Computed values

DFT-HSE06 predicts that W3Fe [Cmmm] has a net magnetization of 0.63 μB per atom. DFT-PBEsol predicts that MnVCo6Si4 [C2/m] (on the lattice of MnVCo6Ga4) has a net magnetization of 0.82 μB per atom. DFT-HSE06 gives rhombohedral MnRu<sub>2</sub>Sn [R-3m] (keeping the MnRu<sub>2</sub>Ga lattice) a net magnetization of 0.00 μB per atom. r2SCAN+SOC gives PtTiTe3S [P3m1] (on the lattice of PtPdTe3S) a net magnetization of 0.06 μB per atom. optB86b-vdW+SOC predicts that tetragonal Mn<sub>2</sub>PtGe [P4/mmm] ([100] axis strained uniaxially by -3.6%) has a net magnetization of 1.51 μB per atom. DFT-HSE06 predicts that Ni3NCl2I [Pm] (remark: doubtful) has a net magnetization of 0.00 μB per atom. DFT-PBEsol gives tetragonal LaGd<sub>2</sub>In [P4/mmm] (remark: not the ground state) a net magnetization of 3.66 μB per atom. DFT-r2SCAN gives ThCr2Si2-type LaCo<sub>2</sub>P<sub>2</sub> (at p = 6 GPa) a net magnetization of 0.26 μB per atom. In experiments on LaCo2P2 (tetragonal, I4/mmm) at ambient pressure, the saturation moment per atom is 0.156 μB (magnetic measurement). DFT (LDA) predicts that YMoO3 [Pnma] (+2.4% uniaxial strain along [001]) (remark: not the ground state) has a net magnetization of 0.20 μB per atom. r2SCAN+rVV10 predicts that tetragonal Fe<sub>2</sub>CoGe [P4/mmm] (-0.5% (100) biaxial strain) has a net magnetization of 1.80 μB per atom. Experiment gives unstrained Fe2CoGe (F-43m) a saturation moment per atom of 1.35 μB (polycrystal, 5 K, SQUID magnetometry at 5 T). SCAN predicts that cubic Ca<sub>2</sub>MnTeO<sub>6</sub> [Fm-3m] (remark: not the ground state) has a net magnetization of 0.22 μB per atom. TASK predicts that cubic Mn<sub>2</sub>CoAl [F-43m] (shear strain of +1.5% between the [110] and [001] directions) (remark: doubtful: the run may have ended in a false, metastable or unconverged electronic or spin state) has a net magnetization of 2.06 μB per atom. As measured, unstrained Mn2CoAl (F-43m) has a saturation moment per atom of 0.4875 μB (polycrystal, 5 K, SQUID). DFT-HSE06 predicts that cubic CoAl<sub>2</sub> [Fm-3m] (keeping the PtAl<sub>2</sub> lattice) has a net magnetization of 0.61 μB per atom. DFT-PBEsol gives orthorhombic Cr<sub>2</sub>FeAl [Pmmm] (remark: doubtful) a net magnetization of 0.23 μB per atom. DFT (LDA) gives hexagonal SrNi [P6<sub>3</sub>/mmc] (keeping the BaNi lattice) a net magnetization of 0.04 μB per atom. DFT-PBEsol predicts that ilmenite-type NiTiO<sub>3</sub> (-1.5% axial strain along [0001] at fixed cross-section) (remark: not the ground state) has a net magnetization of 0.40 μB per atom. Experiment gives unstrained NiTiO3 (R-3) a saturation moment per atom of 0.446 μB (in a saturating field, 1.5 K, pulsed-field magnetisation). rev-vdW-DF2 predicts that cubic Cs<sub>2</sub>KCuF<sub>6</sub> [Fm-3m] has a net magnetization of 0.20 μB per atom. optB88-vdW gives hexagonal Fe<sub>3</sub>Cu<sub>3</sub>Sb<sub>2</sub>As [P-6] (remark: not the ground state) a net magnetization of 0.86 μB per atom. DFT-HSE06 predicts that rhombohedral Sr<sub>2</sub>FeCuO<sub>6</sub> [R-3] (keeping the Sr<sub>2</sub>FeAuO<sub>6</sub> lattice) has a net magnetization of 0.50 μB per atom. optB88-vdW predicts that CrCu3Te4 [P-43m] has a net magnetization of 0.13 μB per atom. r2SCAN+rVV10 gives tetragonal HfMoNi<sub>2</sub>Ge<sub>4</sub> [P4mm] a net magnetization of 0.11 μB per atom. r2SCANh gives rhombohedral FrOsF<sub>6</sub> [R-3m] (+1% (10-10) biaxial strain) a net magnetization of 0.38 μB per atom. DFT-r2SCAN gives PdNi4 [I4/m] a net magnetization of 0.67 μB per atom. TM gives cubic ordered Ni<sub>2</sub>Sn<sub>0.5</sub>Si<sub>0.5</sub>O<sub>4</sub> [F-43m] (at p = 4 GPa) a net magnetization of 0.57 μB per atom. DFT-HSE06 predicts that cubic MnPd<sub>2</sub>Pb [Fm-3m] (+2.4% (001) biaxial strain) has a net magnetization of 1.17 μB per atom. DFT (LDA) gives L12 FePd3 [Pm-3m] (+3% biaxial strain in the (110) plane) a net magnetization of 1.05 μB per atom. Experimentally, unstrained FePd3 (Cu3Au type, Pm-3m) has a saturation moment per atom of 1 μB (approximate value). AM05 predicts that monoclinic Sr<sub>2</sub>RuCdO<sub>6</sub> [C2/m] has a net magnetization of 0.20 μB per atom. DFT-HSE06 gives monoclinic CdV<sub>2</sub>Te<sub>4</sub> [C2/m] a net magnetization of 0.58 μB per atom. DFT (LDA) predicts that orthorhombic Zr<sub>2</sub>Hf<sub>2</sub>CoIrSi<sub>4</sub> [C222] (keeping the Zr<sub>2</sub>Ta<sub>2</sub>CoIrSi<sub>4</sub> lattice) has a net magnetization of 0.04 μB per atom. TPSS predicts that RhRu [Pm-3m] has a net magnetization of 0.54 μB per atom. DFT (LDA) gives Co2FeAl [Fm-3m] (+0.75% uniaxial strain along [111]) a net magnetization of 1.21 μB per atom. When unstrained Co2FeAl (Heusler, Fm-3m) is measured, the saturation moment per atom is 1.3 μB. DFT-HSE06 predicts that Pd4Ni [Fmmm] has a net magnetization of 0.48 μB per atom.